| Crystal | Space group | System | Theory | Lattice constant a [Å] | Lattice constant b [Å] | Lattice constant c [Å] | Density [g/cm³] | Mean distance to the nearest neighbour [Å] | Shortest distance from O to its first shell of neighbours [Å] | experiment |
|---|---|---|---|---|---|---|---|---|---|---|
| Hg$_{2}$TeO$_{3}$ | Pma2, orthorhombic | at 2 GPa | r2SCAN+D3(BJ) | 11.10 | 5.763 | 3.359 | 8.911 | 2.012 | 1.879 | Hg2TeO3 (Pma2): a = 10.576, b = 5.958, c = 3.749 Å (diffraction, on the paper's own axes); Hg2TeO3 (magnolite, Pma2) at ambient pressure: density 8.12 g/cm³ (X-ray) |